* tetragonal Al5P2As3 (I-4m2, #119), +2% uniaxial strain along [100]: PBEsol wavenumber of the lowest-lying optical phonon at the Brillouin zone centre (negative if imaginary) 75.02 cm-1, orientationally averaged electronic relative permittivity εr,∞ 9.091, long-wavelength index of refraction (isotropic average) 3.015
* trigonal Ge2Ga2Te5 (P-3m1, #164): LDA volume 25.1 Å3/atom
* rhombohedral HfAl2MgO6 (R32, #155): MACE-MPA-0 (machine-learned potential) volume 9.6 Å3/atom
* rhombohedral In2CTe (R3m, #160), -2% biaxial strain in the (0001) plane: PBE cell length a 3.932 angstrom, lattice parameter c 22.33 angstrom, mass density 6.151 g/cm³, average nearest-neighbour interatomic distance 2.380 angstrom, d_min(In–first shell) 2.200 angstrom, longest In–X distance (X = first-shell neighbor) 2.299 angstrom
* SnGeSe2, 2D sheet, +4.5% biaxial strain in its plane: HSE06 E_vac − E_CBM 3.70 eV
* GaSe, 2D sheet, on the lattice of GaTe: PBE+D3 VBM depth below vacuum 5.40 eV
* Ba2SrTi3O9 (Pmm2), +3% shear strain between [100] and [001]: PBE (remark: doubtful: the cells may differ in a second way, such as a distortion that only some of them made, so their differences needn't come from the stated change) computed minimum direct band gap 2.636 eV
* cubic Ni (Fm-3m, #225), no spin: PBEsol E − E(FM start) 60.53 meV per Ni atom
* trigonal MoSeTe (P-3m1, #164), -3.6% biaxial strain in the (0001) plane, other dimensions held: HSE06@PBE computed energy gap 0.78 eV
* trigonal PbSi5C6 (P31m, #157): r²SCAN computed minimum direct band gap 2.930 eV
* orthorhombic Si3Ge5 (Pmm2, #25), +0.75% biaxial strain in the (100) plane: PET-OMat-S (machine-learned potential) wavenumber of the lowest-lying optical phonon at the Brillouin zone centre (negative if imaginary) 82.81 cm-1
* hexagonal MgGeN2 (P-6m2, #187): WC computed energy gap 0.00 eV; vs observed: MgGeN2 (Pna21): band gap 4.28 eV (film, optical transmittance)
* CdI2-type MgI2 (P-3m1, #164), -1.2% biaxial strain in the (0001) plane: PBE+D3(BJ) hole conductivity effective mass (directional harmonic mean) 0.694 m₀, E_strained − E_unstrained 1.922 meV/atom, mean in-plane normal stress in the tension-positive convention -0.760 GPa
* thortveitite-type In2Ge2O7 (C2/m, #12): rev-vdW-DF2 computed energy gap 1.76 eV; vs observed: band gap 4.43 eV
* Ti2CO2 (I4/mmm): rVV10 wavenumber of the lowest-lying optical phonon at the Brillouin zone centre (negative if imaginary) -208.4 cm-1
* trigonal B4N3Sb (P3m1, #156): PBEsol density of electronic states g(E) within roughly 0.2 eV on either side of the Fermi level 0.117 states/eV per atom